Calculated properties

## Rh₂NbGa in I4/mmm
r2SCAN results
bulk modulus: 231 GPa

## Sc₄MgPdAl₂ in R-3m
r2SCAN results
bulk modulus: 80 GPa

## Hf3TiSb2P2 in P3m1
r2SCAN results
bulk modulus: 126 GPa

## lutetium vanadate in P4/nbm
r2SCAN results
bulk modulus: 164 GPa
observed: LuVO4 (I41/amd): bulk modulus = 147 GPa (powder, high-pressure X-ray diffraction in methanol-ethanol)